Calculated properties

WC predicts that Nb4CrCuB4 (P4/m) has a calculated band gap of 0.00 eV.

rev-vdW-DF2 predicts that Bi2Sb2STe5 (R3m) has a calculated band gap of 0.27 eV.

HSEsol predicts that rutile SnO2 (P42/mnm) ((100) biaxial strain, ε = -2.25%) has a calculated band gap of 3.08 eV. Experiment gives SnO2 (P42/mnm) a band gap of 3.5 eV (n-type electrode).

DFT (PBEsol) predicts that Ni2In (Cmcm) ([100] axis strained uniaxially by +3%) has a calculated band gap of 0.00 eV.

DFT (LDA) gives SrSn3Ti4O12 (Amm2) a calculated band gap of 1.25 eV.

LAK predicts that VZnGa2 (I-4m2) has a calculated band gap of 0.00 eV.

r2SCAN+D3(BJ)-ATM gives Zr3Se2 (I4/mmm) a calculated band gap of 0.00 eV.

hybrid DFT (HSE06) gives In2Al3AsBi4 (R3m) a calculated band gap of 0.00 eV.

SCAN gives HgZn3S3Te (P3m1) (remark: doubtful: the gap is so narrow that the bands may be crossed or inverted) a calculated band gap of 0.12 eV.

hybrid DFT (HSE06) gives Sr2Pd3CuBi4 (P-4m2) (-2.4% uniaxial strain along [100], other dimensions held) a calculated band gap of 0.00 eV.

PBEsol+D3(BJ) predicts that C10H6Cl2N2S2 (P-1) has a calculated band gap of 2.02 eV.

DFT (LDA) predicts that Cu2HgSnTe4 (Fmm2) has a calculated band gap of 0.00 eV.

DFT (r2SCAN) gives K2SiAsP (Ima2) ([001] axis strained uniaxially by -0.8%) a calculated band gap of 1.43 eV.

N12 gives Hg5PbS3Se3 (P3m1) a calculated band gap of 0.00 eV.

PBEsol+D3(BJ) predicts that BaSrO4 (C2/m) (under 12 GPa) has a calculated band gap of 2.27 eV.

HSE06+D3(BJ) predicts that W3ZrS6Te2 (Imm2) ([001] axis strained uniaxially by -2%) has a calculated band gap of 0.00 eV.

HSE06@PBE gives HBr phase III (biaxially strained by +2.4% in the (001) plane, cell otherwise fixed) a calculated band gap of 5.92 eV.

HSE12 gives Na2MnSiSe4 (P-4) a calculated band gap of 3.31 eV.

r2SCAN+D3(BJ) gives HgO (P3221) ([11-20] axis strained uniaxially by +1%) a calculated band gap of 1.41 eV. Experiment gives unstrained HgO (Pnma) a band gap of 2.19 eV (powder, photoconductivity).

HSE06+D3 gives Al2GaSe3 (C2/m) (constrained to the Al2GaS3 lattice) a calculated band gap of 2.10 eV.

DFT (PBEsol) gives Al4CO4 (Cmc21) ([001] axis strained uniaxially by +0.5%) a calculated band gap of 3.72 eV.

hybrid DFT (HSE06) predicts that Y4Hf3 (I4/mmm) ((001) biaxial strain, ε = +1%) has a calculated band gap of 0.00 eV.

hybrid DFT (HSE06) gives AlB2 (P6/mmm) ([1-100] axis strained uniaxially by +2%) a calculated band gap of 0.00 eV.

hybrid DFT (HSE06) predicts that Ag3PS4 (P-43m) has a calculated band gap of 0.94 eV. Measurements on Ag3PS4 (Pmn21) find a band gap of 2.43 eV (powder, diffuse reflectance).